{"formula": "rock-salt SnTe", "sg": "Fm-3m", "case": "V substituting for Sn, 1 in 16", "xc": "B3LYP", "calculated widest gap near the Fermi level [eV]": 0.877, "calculated gap between filled and empty levels [eV]": 0.877, "net spin moment of the cell [μB]": 3, "largest spin moment on one atom [μB]": 2.895, "expt.": "undoped SnTe (Fm-3m): band gap = 0.2 eV"}
{"formula": "BaGaGeH", "sg": "P3m1, trigonal", "xc": "HSE06", "calculated widest gap near the Fermi level [eV]": 0.881, "calculated gap between filled and empty levels [eV]": 0.881}
{"formula": "ZrVMoGa₄", "sg": "I4̄m2, tetragonal", "xc": "LAK", "remark": "doubtful: it includes the strain energy of another functional's geometry", "energy of mixing from ZrV2Ga4 and ZrMo2Ga4 in the I4/mmm structure [meV/atom]": -13.35}
{"formula": "In₂AlSb₃", "sg": "Imm2, orthorhombic", "case": "(010) face, 13.5 Å film", "xc": "HSE06", "surface energy [J/m²]": 0.4}
{"formula": "MgZnS₂", "sg": "Pmn2₁, orthorhombic", "case": "(100) face, 11.7 Å film", "xc": "r2SCAN", "ionization energy [eV]": 6.5}
{"formula": "Pt₂Ni₂CuRu₃", "sg": "I4mm, tetragonal", "xc": "MACE-MPA-0 (machine-learned potential)", "volume [Å³ per atom]": 13}
{"formula": "Co₃Si", "sg": "Pmmn, orthorhombic", "case": "(100) face, 5.9 Å film", "xc": "HSEsol", "work function [eV]": 4.7}
{"formula": "Ta₃MoS₆Se₂", "sg": "Imm2, orthorhombic", "case": "niobium on the tantalum site (Nb_Ta) (next to 4 S and 2 Se), 1 in 6", "xc": "HSE06+D3(BJ)", "remark": "doubtful: the cells may differ in a second way, such as a distortion that only some of them made, so their differences needn't come from the stated change", "substitution energy [eV]": -0.1}
{"formula": "Ti5Rh4Pt", "sg": "P4/mmm", "case": "(101) surface, 11.4 Å film", "xc": "PBEsol", "work function [eV]": 4.1}
{"formula": "MgIrNiGa", "sg": "F4̄3m, cubic", "case": "palladium on the nickel site (Pd_Ni), 1 in 8", "xc": "MACE-MPA-0 (machine-learned potential)", "substitution energy [eV]": -0.7}
{"formula": "Zr₂VCN₂", "sg": "Imm2, orthorhombic", "xc": "MACE-MPA-0 (machine-learned potential)", "volume [Å³ per atom]": 11}
{"formula": "In3S4", "sg": "P-1", "case": "Se substituting for S (5-fold site), 1 in 20", "xc": "r2SCAN", "lattice constant a [Å]": 3.844, "lattice constant b [Å]": 6.570, "lattice constant c [Å]": 7.306, "mean distance from the doped site to its 5 nearest neighbours [Å]": 2.818, "change in volume per atom [%]": 0.881}
{"formula": "cesium tetrafluoroarsenite (CsAsF₄)", "sg": "C2, monoclinic", "xc": "PBEsol", "calculated band gap [eV]": 4.7}
{"formula": "CaYIr₂Ga", "sg": "Imm2, orthorhombic", "xc": "r2SCAN", "lattice constant a [Å]": 4.041, "lattice constant b [Å]": 5.768, "lattice constant c [Å]": 8.649, "density [g/cm³]": 9.606, "mean distance to the nearest neighbour [Å]": 2.717, "shortest distance between two atoms [Å]": 2.550}
{"formula": "MgNi2O4", "sg": "Cmcm", "case": "Sn substituting for Ni, 1 in 12", "xc": "HSEsol", "net spin moment of the cell [μB]": 12, "largest spin moment on one atom [μB]": 1.578}
{"formula": "CaAl₂B₂O₇", "sg": "R3̄c, rhombohedral", "xc": "PBEsol", "formation energy [eV per atom]": -2.9}